Ag2Mg3Y2 [C2/m] by r2SCAN meta-GGA → volume per atom 23.3 Å³ per atom
CuRb3Br5 [I422] by r2SCAN+U+rVV10 → volume per atom 33.8 Å³ per atom
Al2NiSc6 [P-62m] by r2SCAN meta-GGA → volume per atom 21.0 Å³ per atom
LaY2P [R-3m] by r2SCAN+rVV10 → volume per atom 30.9 Å³ per atom
CsH2SI [Pmma] by r2SCAN+rVV10 → volume per atom 32.7 Å³ per atom
C10H22 [P-1] by r2SCAN+rVV10 → volume per atom 7.2 Å³ per atom; vs experiment: volume = 7.93 Å³/atom (150 K, diffraction)
Al3Ni2Ta [P4/mmm] by r2SCAN meta-GGA → volume per atom 13.3 Å³ per atom
In4Au2YCa [Amm2] by r2SCAN meta-GGA → volume per atom 23.1 Å³ per atom